AgCuInY (space group F-43m, cubic)
functional: PET-OMat-S (machine-learned potential)
remark: without LO-TO splitting
maximum zone-center phonon frequency (no LO-TO splitting): 163 cm⁻¹

Ag7Mn (space group I4/mmm, tetragonal)
functional: r²SCAN
magnetization M: 0.00 μB per atom

Pb3S2Te (space group C2/m, monoclinic), Immm-ordered
functional: AM05
remark: doubtful: it includes the strain energy of another functional's geometry
ΔE relative to the C2/c configuration: 2.799 meV atom⁻¹

Sr2Au4AgSn3 (space group P-4m2)
functional: HSE06
electronic density of states near the Fermi level (within about 0.2 eV): 0.302 states/eV per atom

cubic perovskite TlNiF3 (space group Pm-3m)
functional: r²SCAN+rVV10
remark: not the ground state
magnetization M: 0.40 μB per atom
expt.: TlNiF3 (6H, P63/mmc): saturation moment per atom = 0.084 μB (77 K)

Mg2PbSe4Sn (space group R3m, rhombohedral)
functional: PET-OMat-S (machine-learned potential)
volume: 24.9 Å³/atom

Ca3CdO4 (space group R-3m, rhombohedral)
functional: SevenNet-0 (machine-learned potential)
incompressibility: 110 GPa

Cu2Se2Tl (space group I4/mmm, tetragonal)
functional: GGA-PBEsol
E_f: -0.24 eV per atom
expt.: formation enthalpy = -118.6 kJ/mol (298 K, EMF of cells with a Cu+ solid electrolyte)

Ba2InZn2 (space group C2/c, monoclinic)
functional: GGA-PBEsol
lowest zone-center optical phonon frequency (negative if imaginary): 31.94 cm⁻¹

In2AlSe4 (space group I-4)
functional: r²SCAN+D3(BJ)
remark: doubtful: it includes the strain energy of another functional's geometry
E_f: -0.69 eV per atom

Al5AuNi2 (space group P2, monoclinic)
functional: SevenNet-l3i5 (machine-learned potential)
remark: without LO-TO splitting
maximum zone-center phonon frequency (no LO-TO splitting): 389 cm⁻¹

PtNi2CuAl4 (space group P4mm)
functional: HSE06
incompressibility: 160 GPa

Cd2Se5Sn2Zn (space group R3m, rhombohedral)
functional: LAK
electronic density of states near the Fermi level (within about 0.2 eV): 0.060 states/eV per atom

C18H16N2O4 (space group P-1, triclinic)
functional: rVV10
calculated lowest direct bandgap: 2.571 eV

ordered MgHf0.5Zr0.5N2 (space group P2/m, monoclinic), ε_biax = +2% in the (001) plane, all other strains zero
functional: r²SCAN
orientationally averaged effective hole mass (harmonic average): 0.488 m_0
energy difference ΔE with respect to the unstrained lattice: 13.38 meV atom⁻¹
average of the two in-plane principal stresses (tension taken as positive): 9.051 GPa

C6H4Br2O2S (space group Pc, monoclinic), (001) biaxial strain, ε = +2%
functional: rVV10
energy difference ΔE with respect to the unstrained lattice: 0.720 meV atom⁻¹
average of the two in-plane principal stresses (tension taken as positive): 0.411 GPa

C3H5N3O8 (space group Cmc21, orthorhombic), (001) biaxial strain, ε = -1.5%
functional: revPBE0
calculated energy band gap: 6.40 eV

RbSbTe2 (space group R3m, rhombohedral)
functional: HSE06
volume: 37.4 Å³/atom

CaCl2O6 (space group C2/c, monoclinic)
functional: r²SCAN+rVV10
calculated energy band gap: 5.24 eV

AlGa4NP4 (space group P1), -2.4% biaxial strain in the (001) plane, other dimensions held
functional: r²SCAN
effective mass of electrons: 0.34 m_0

ordered CdSe0.25Te0.25S0.5 (space group Amm2, orthorhombic), (100) biaxial strain, ε = +1.6%
functional: HSE06@PBE
calculated energy band gap: 0.88 eV

C30H18 (space group P21/c, monoclinic), under 6 GPa pressure
functional: MS1
remark: doubtful
orientationally averaged effective hole mass (harmonic average): 0.758 m_0

Hf4Pt2In5 (space group P2/m)
functional: r²SCAN
E_f: -0.57 eV per atom

Li3Rh2 (space group R-3m, rhombohedral), under 4 GPa pressure
functional: GGA-PBEsol
calculated energy band gap: 0.00 eV